Relaxed structures from a DFT study of interstitial Co in AlN (P63mc)

They can include metastable forms and reference structures, such as a clean host or a free molecule. Learned potentials proposed many of the starting structures, and made any amorphous part.

A periodic cell (Al32CoN32, charge -3), relaxed in DD-RSH-CAM with forces of up to 0.13 eV/Å left:
65
Lattice="7.7677 2.6908 -4.9791 -1.5535 8.0724 -4.9791 7.7677 2.6908 4.9791" pbc="T T T"
Co 6.276 10.749 -8.465
Al 3.08 8.969 -7.332
N 4.666 9.852 -7.262
Al 6.221 8.847 -7.201
N 7.796 9.853 -7.202
N 7.782 6.191 -5.592
N 10.97 11.696 -5.58
N 4.614 6.262 -5.542
N 2.968 8.897 -5.456
N 9.493 8.872 -5.445
Al 7.77 4.269 -5.28
N 6.217 8.812 -5.297
Al 12.625 12.673 -5.27
Al 4.593 9.83 -5.164
Al 7.846 9.82 -5.173
Al 6.227 7.019 -4.945
Al 3.046 7.149 -4.929
Al 9.309 7.1 -4.931
Al 10.936 9.915 -4.929
N 7.823 9.831 -3.228
N 4.622 9.852 -3.222
N 4.652 4.491 -3.051
N 6.227 7.031 -3.107
N 12.3 7.253 -3.105
N 1.567 4.505 -3.036
N 10.887 4.512 -3.022
N 9.289 7.147 -3.04
N 3.1 7.158 -3.035
N 10.881 9.909 -3.039
N 13.962 9.855 -3.033
Al 6.22 8.924 -2.859
Al 3.11 3.582 -2.455
Al 4.669 6.279 -2.457
Al 10.856 6.299 -2.451
Al 3.146 8.989 -2.526
Al 9.307 8.978 -2.529
Al 12.402 8.982 -2.453
Al 7.758 6.301 -2.351
Al 6.131 3.635 -2.251
N 7.785 4.486 -2.253
Al 1.601 6.254 -2.342
Al 9.442 3.649 -2.214
N 1.62 0.94 -1.015
N 13.865 6.347 -0.963
N 6.209 8.887 -1.002
N 3.081 3.546 -0.568
N 4.684 6.317 -0.57
N 10.868 6.33 -0.562
N 9.281 8.994 -0.604
N 7.765 6.438 -0.476
N 6.093 3.652 -0.351
N 9.467 3.662 -0.307
Al 7.609 9.96 -0.316
Al 7.765 4.56 -0.192
Al 2.981 1.726 0.008
Al 4.556 4.542 0.037
Al 11.023 4.556 0.037
Al 9.317 7.245 0.049
Al 12.47 7.155 -0.023
Al 6.21 7.308 0.002
N 7.758 4.531 1.753
N 11.006 4.55 1.873
Al 9.363 3.606 2.107
Al 6.164 3.618 2.156
Al 7.769 6.245 2.444

A periodic cell (Al32CoN32, charge +2, net moment 1 μB), relaxed in DD-RSH-CAM:
65
Lattice="7.7677 2.6908 -4.9791 -1.5535 8.0724 -4.9791 7.7677 2.6908 4.9791" pbc="T T T"
N 4.693 9.887 -8.086
N 7.717 9.89 -8.096
Al 3.109 8.963 -7.451
Al 6.206 8.899 -7.39
N 4.706 6.258 -5.55
N 7.77 6.402 -5.606
N 3.111 8.963 -5.554
N 9.302 8.981 -5.57
N 10.774 11.597 -5.601
N 6.199 8.989 -5.526
Al 7.777 4.712 -5.068
Al 12.262 12.428 -5.097
Al 3.163 7.16 -4.976
Al 9.341 7.207 -4.972
Al 10.859 9.833 -4.973
Al 4.673 4.474 -4.936
Al 6.204 7.207 -4.943
Al 4.646 9.875 -4.935
Al 7.763 9.869 -4.943
Co 7.769 2.698 -4.167
N 1.558 4.499 -3.086
N 7.762 4.487 -3.088
N 10.876 4.489 -3.07
N 3.094 7.164 -3.087
N 6.216 7.174 -3.051
N 9.331 7.158 -3.079
N 10.899 9.871 -3.079
N 13.977 9.86 -3.074
N 4.644 4.491 -3.049
N 12.444 7.165 -3.037
N 4.653 9.858 -3.026
N 7.784 9.857 -3.033
Al 3.097 3.59 -2.466
Al 1.551 6.279 -2.488
Al 4.651 6.284 -2.47
Al 7.774 6.293 -2.463
Al 10.892 6.274 -2.47
Al 3.08 8.944 -2.518
Al 9.366 8.946 -2.522
Al 6.219 8.964 -2.482
Al 12.441 8.955 -2.471
Al 6.152 3.634 -2.404
Al 9.371 3.636 -2.41
N 3.099 3.582 -0.57
N 10.914 6.244 -0.569
N 4.656 6.276 -0.573
N 7.778 6.277 -0.568
N 9.436 8.902 -0.631
N 6.22 8.986 -0.558
N 1.505 0.862 -0.522
N 6.204 3.592 -0.541
N 9.299 3.589 -0.547
N 14.055 6.238 -0.504
Al 7.946 9.739 -0.13
Al 3.108 1.793 0.024
Al 4.649 4.487 0.039
Al 7.755 4.49 0.041
Al 10.844 4.473 0.041
Al 9.365 7.131 0.005
Al 6.211 7.161 0.017
N 7.771 4.494 1.949
N 10.874 4.477 1.94
Al 6.229 3.581 2.514
Al 9.316 3.579 2.508
Al 7.775 6.312 2.458

A periodic cell (Al32CoN32, charge +2, net moment 3 μB), relaxed in DD-RSH-CAM:
65
Lattice="7.7677 2.6908 -4.9791 -1.5535 8.0724 -4.9791 7.7677 2.6908 4.9791" pbc="T T T"
Co 6.217 10.76 -9.064
N 4.674 9.879 -8.07
N 7.752 9.876 -8.069
Al 6.211 8.881 -7.375
Al 3.105 8.958 -7.449
N 4.702 6.266 -5.552
N 7.769 6.394 -5.604
N 3.111 8.963 -5.553
N 9.307 8.976 -5.564
N 10.775 11.6 -5.604
N 6.202 8.984 -5.518
Al 7.769 4.684 -5.111
Al 12.255 12.455 -5.11
Al 3.161 7.162 -4.977
Al 9.34 7.201 -4.971
Al 10.86 9.836 -4.972
Al 4.667 4.481 -4.95
Al 6.205 7.201 -4.937
Al 4.648 9.872 -4.935
Al 7.766 9.865 -4.941
N 1.557 4.494 -3.087
N 4.643 4.494 -3.057
N 7.763 4.465 -3.093
N 10.88 4.491 -3.075
N 3.099 7.165 -3.088
N 9.329 7.153 -3.079
N 10.897 9.87 -3.08
N 13.978 9.856 -3.074
N 6.217 7.172 -3.044
N 12.434 7.17 -3.049
N 4.656 9.858 -3.029
N 7.785 9.855 -3.034
Al 3.095 3.593 -2.47
Al 1.561 6.273 -2.482
Al 4.649 6.285 -2.469
Al 7.775 6.287 -2.469
Al 10.889 6.275 -2.472
Al 3.084 8.945 -2.522
Al 9.366 8.944 -2.525
Al 6.222 8.968 -2.48
Al 12.437 8.956 -2.473
Al 6.132 3.633 -2.39
Al 9.395 3.632 -2.394
N 3.102 3.585 -0.575
N 10.907 6.248 -0.573
N 4.658 6.283 -0.574
N 7.774 6.275 -0.573
N 9.434 8.903 -0.633
N 1.525 0.872 -0.546
N 6.202 3.594 -0.534
N 9.301 3.59 -0.538
N 14.022 6.254 -0.542
N 6.22 9.006 -0.544
Al 7.953 9.759 -0.132
Al 3.11 1.798 0.016
Al 4.643 4.493 0.036
Al 7.754 4.491 0.046
Al 10.848 4.478 0.042
Al 9.359 7.133 0.003
Al 6.211 7.167 0.017
N 10.88 4.482 1.934
N 7.772 4.49 1.953
Al 6.214 3.585 2.502
Al 9.328 3.58 2.5
Al 7.776 6.308 2.458

A periodic cell (Al32CoN32, charge -3), relaxed in HSE06:
65
Lattice="7.7677 2.6908 -4.9791 -1.5535 8.0724 -4.9791 7.7677 2.6908 4.9791" pbc="T T T"
Co 6.254 10.752 -8.419
Al 3.065 8.953 -7.356
N 4.637 9.829 -7.376
Al 6.23 8.848 -7.28
N 7.828 9.835 -7.333
N 7.782 6.166 -5.544
N 4.61 6.275 -5.549
N 2.99 8.903 -5.478
N 9.475 8.882 -5.464
N 10.983 11.707 -5.541
N 6.229 8.831 -5.381
Al 4.615 9.831 -5.188
Al 7.837 9.827 -5.187
Al 7.764 4.225 -5.132
Al 12.653 12.694 -5.123
Al 6.226 7.048 -4.954
Al 9.31 7.113 -4.929
Al 3.047 7.16 -4.921
Al 10.924 9.909 -4.929
N 7.805 9.844 -3.217
N 4.637 9.858 -3.225
N 4.641 4.498 -3.076
N 6.221 7.073 -3.107
N 12.327 7.236 -3.107
N 1.565 4.482 -3.027
N 10.902 4.514 -3.048
N 3.118 7.171 -3.027
N 9.299 7.177 -3.035
N 13.97 9.834 -3.05
N 10.863 9.887 -3.035
Al 6.215 8.945 -2.777
Al 3.112 3.577 -2.463
Al 4.675 6.283 -2.463
Al 10.856 6.301 -2.461
Al 3.166 8.999 -2.496
Al 9.281 8.993 -2.483
Al 12.401 8.978 -2.461
N 7.79 4.526 -2.374
Al 1.618 6.244 -2.363
Al 7.763 6.325 -2.374
Al 6.135 3.635 -2.331
Al 9.44 3.64 -2.296
N 1.626 0.951 -0.938
N 13.866 6.345 -0.912
N 6.202 8.882 -0.931
N 3.094 3.56 -0.572
N 4.679 6.303 -0.573
N 10.854 6.327 -0.57
N 7.768 6.418 -0.496
N 9.246 9.015 -0.542
N 6.119 3.64 -0.427
N 9.453 3.644 -0.396
Al 7.776 4.543 -0.214
Al 7.556 9.991 -0.169
Al 3.024 1.752 -0.006
Al 4.589 4.526 0.026
Al 10.995 4.541 0.026
Al 12.451 7.164 -0.036
Al 6.209 7.268 -0.005
Al 9.306 7.239 0.059
N 7.762 4.512 1.752
N 10.968 4.534 1.872
Al 6.181 3.608 2.219
Al 9.344 3.601 2.194
Al 7.772 6.217 2.48
